Computed values

[DFT-r2SCAN] Nb3Ge (P4/mmm), neutral Nb vacancy, Nb-rich: E_form = -1.10 eV
[DFT-r2SCAN] dicalcium stannate (#55): theoretical density = 4.79 g/cm³, formation energy ΔE_cp relative to the most competing phases = -26 meV/atom, energy of cohesion = 5.42 eV/atom
[DFT-r2SCAN] Sm5Pt2Pb (I4/mcm): ΔH_f = -0.94 eV/atom
[DFT-r2SCAN] Ra2RhH6 (Fm-3m), (111) surface: WF = 1.52 eV
[DFT-r2SCAN] Ta6PdSn (#51): theoretical density = 15.03 g/cm³, formation energy ΔE_cp relative to the most competing phases = 136 meV/atom, energy of cohesion = 6.91 eV/atom, density of states at the Fermi level = 0.81 per eV per atom
[DFT-r2SCAN] PbGd12In3O24(0001) surface (#148): surface energy per unit area = 1.20 J m-2
[a learned potential, on a structure that the potential relaxed and DFT didn't] Sc4Mg3Si2 (#10): MLIP-relaxed volume (no DFT relaxation) = 20.92 Å^3/atom, MLIP formation energy (MLIP-relaxed structure, no DFT relaxation) = -0.334 eV/atom, machine-learned force field energy above the hull of competing phases (MLFF-optimised geometry, not optimised by DFT) = 140 meV/atom
[r2SCAN+rVV10] CZSiS (#11): volume = 18.3 Å^3/atom; vs observed: Cu2ZnSiS4 (Pmn21): volume = 18.26 Å³/atom (296 K, diffraction)